rhombohedral MgZn4S4Se (space group R3m), +2.4% biaxial strain in the (0001) plane
functional: hybrid DFT (HSE06)
calculated Eg (direct): 2.860 eV

monoclinic HfTi3O8 (space group Cm)
functional: DFT (PBEsol)
calculated Eg (direct): 3.028 eV

CsO (space group Immm)
functional: HSE06@PBE
calculated Eg (direct): 3.468 eV

HfZrO4 (space group I41/a)
functional: HSE06@PBE
calculated Eg (direct): 6.277 eV

trigonal SnPtS2Se2 (space group P3m1), +1.12% shear strain between [11-20] and [0001]
functional: hybrid DFT (HSE06)
calculated Eg (direct): 1.592 eV

monoclinic SnSiO4 (space group P21)
functional: DFT (LDA)
calculated Eg (direct): 2.519 eV

galena (PbS) (space group Fm-3m)
functional: GW (G₀W₀@LDA)
calculated Eg (direct): 0.772 eV
measured: smallest direct gap = 0.41 eV (rocksalt, 300 K)

vacancy-ordered double perovskite Cs2PbCl6 (space group Fm-3m), +2.25% uniaxial strain along [111]
functional: RPBE
calculated Eg (direct): 1.085 eV

trigonal MgCdZnO3 (space group P3m1), +4.5% uniaxial strain along [0001]
functional: GW (G₀W₀@PBE)
calculated Eg (direct): 0.954 eV

InAlO3 (space group Cm)
functional: DFT (r2SCAN)
calculated Eg (direct): 2.226 eV

Ba2CaTi3O9 (space group P4/mmm), +1.5% biaxial strain in the (001) plane, other dimensions held
functional: vdW-DF-C09
calculated Eg (direct): 1.969 eV

monoclinic Li4SiGeO6 (space group Cm), +2.4% uniaxial strain along [001], other dimensions held
functional: vdW-DF2
calculated Eg (direct): 3.788 eV

monoclinic Mo4S5Se3 (space group Pm), Pm order with 50% unlike pairs
functional: DFT (PBE)
calculated Eg (direct): 1.197 eV

19H-carborundum, +4.5% uniaxial strain along [0001]
functional: HSE06@PBE
calculated Eg (direct): 4.076 eV
measured: unstrained SiC (cubic, F-43m): smallest direct gap = 6.0 eV (300 K)

rhombohedral MnZrO3 (space group R-3)
functional: hybrid DFT (HSE06)
calculated Eg (direct): 4.436 eV
maximum atom-resolved spin moment: 4.550 μ_B

rhombohedral MgZnSn2O6 (space group R3), +3.6% biaxial strain in the (0001) plane, other dimensions held
functional: HSE06@PBE
calculated Eg (direct): 3.286 eV

AlTaO4 (space group C2/m), -1.2% biaxial strain in the (001) plane
functional: PBE0@PBE
calculated Eg (direct): 7.056 eV

ZrSnS2Se2, two-dimensional crystal
functional: hybrid DFT (HSE06)
calculated Eg (direct): 1.115 eV

monoclinic Pb6SSe2Te3 (space group C2)
functional: GLLB-SC
calculated Eg (direct): 1.247 eV

tetragonal lead(II) titanate, -0.8% uniaxial strain along [001]
functional: GW (G₀W₀@PBE)
calculated Eg (direct): 4.433 eV

CaF2 (space group Fm-3m), -3% biaxial strain in the (001) plane
functional: HSE06@PBE
calculated Eg (direct): 9.862 eV
measured: unstrained CaF2 (fluorite, Fm-3m): smallest direct gap = 11.7 eV (single crystal, Γ15-Γ1 interband transition, above exciton peak, reflection spectra)

rhombohedral MgZnO2 (space group R3m), -1.6% biaxial strain in the (0001) plane
functional: HSE06@PBE
calculated Eg (direct): 3.378 eV
measured: MgZnO2 (alloy, P63mc): band gap = 4.5 eV (film)

anatase titanium(IV) oxide (space group I41/amd)
functional: DFT (PBE)
calculated Eg (direct): 2.489 eV
measured: smallest direct gap = 3.98 eV (anatase, experiment quoted from earlier work)

tetragonal CaBiS2F (space group P4/nmm)
functional: r2SCAN+D4
remark: doubtful: the k-points may have missed a band edge, or a crossing of bands
calculated Eg (direct): 1.014 eV

trigonal Pt2S3Se (space group P3m1)
functional: HSE06@PBE
calculated Eg (direct): 1.502 eV

monoclinic BAl3N4 (space group Cm)
functional: DFT (r2SCAN)
calculated Eg (direct): 4.548 eV

hexagonal gallium mononitride
functional: GW (G₀W₀@PBE)
calculated Eg (direct): 3.126 eV
measured: band gap = 3.4 eV (2H)

monoclinic Zr3Si3N8 (space group Pm)
functional: HSE06@PBE
calculated Eg (direct): 3.284 eV

monoclinic InAsAlN3 (space group P21)
functional: hybrid DFT (HSE06)
calculated Eg (direct): 2.276 eV

trigonal HgZnSe2 (space group P3m1), on the lattice of HgZnS2
functional: DFT (PBEsol)
remark: doubtful: the gap is so narrow that the bands may be crossed or inverted
calculated Eg (direct): 0.100 eV

wurtzite InP (space group P63mc)
functional: PBE0
calculated Eg (direct): 2.183 eV
measured: InP (P63mc): band gap = 1.42 eV (nanostructure, 300 K, photoluminescence)

GaSc3N4 (space group P-43m)
functional: DFT (PBEsol)
calculated Eg (direct): 1.944 eV